First-principles data

With HSE06+D3, we obtain for GaAlSb₂ (R3m) a volume of 27.9 Å³ per atom. Calculations on LiCoO2 (Fd-3m) with r2SCAN+U yield a volume of 7.9 Å³ per atom. In the lab, LiCoO2 (R-3m) shows a volume of 8.06 Å³/atom (diffraction). With r²SCAN, we obtain for ZnAl2C2 (I-42d) a volume of 11.7 Å³ per atom. With r2SCAN+rVV10, we obtain for KTiAs (P4/nmm) a volume of 24.9 Å³ per atom. Calculations on PHF4 (Cmcm) with r2SCAN+rVV10 yield a volume of 12.4 Å³ per atom. With r²SCAN, we obtain for LaNiGe₃ (I4mm) a volume of 18.8 Å³ per atom. With r²SCAN, we obtain for MgZnBe₄N₄ (P-3m1) a volume of 7.6 Å³ per atom. Calculations on MnNi₂Pt (P4/mmm) with r²SCAN yield a volume of 12.6 Å³ per atom. Calculations on Ni₆PtO₈ (Fm-3m) with r2SCAN+U yield a volume of 9.9 Å³ per atom. Calculations on KAlSnSb₂ (P3m1) with r2SCAN+rVV10 yield a volume of 33.6 Å³ per atom. With r2SCAN+rVV10, we obtain for Nb₅SiSb₂ (Pnma) a volume of 18.5 Å³ per atom. Calculations on Sn₂OIF (P2₁/c) with r²SCAN yield a volume of 26.0 Å³ per atom. With r2SCAN+rVV10, we obtain for trigonal GST-147 a volume of 31.7 Å³ per atom. With r2SCAN+rVV10, we obtain for SrPb₄Se₅ (I4/mmm) a volume of 29.3 Å³ per atom. With r²SCAN, we obtain for GaP3N6 (P-1) a volume of 10.8 Å³ per atom. Calculations on Rb₂In₆As₄Se (Fmm2) with r2SCAN+rVV10 yield a volume of 30.2 Å³ per atom. With r²SCAN, we obtain for LaNbVB₆ (Amm2) a volume of 11.0 Å³ per atom. With r²SCAN, we obtain for HfNb₃C₃N (P4mm) a volume of 11.4 Å³ per atom. With r²SCAN, we obtain for CoBe8Ga (R3m) a volume of 8.6 Å³ per atom. Calculations on beta-magnesium silicide with r²SCAN yield a volume of 21.2 Å³ per atom. When Mg2Si (Fm-3m) is measured, the volume is 21.34 Å³/atom (diffraction). Calculations on ReO3-type CaHfF₆ with r²SCAN yield a volume of 19.2 Å³ per atom. Calculations on K₂NaSbSeS₃ (P2₁) with r2SCAN+rVV10 yield a volume of 27.0 Å³ per atom. Calculations on NaTa3Ir3CuSnGeSb2 (R3m) with r²SCAN yield a volume of 20.6 Å³ per atom. Calculations on NbF₄ (niobium tetrafluoride) (I4/mmm) with r2SCAN+rVV10 yield a volume of 13.1 Å³ per atom.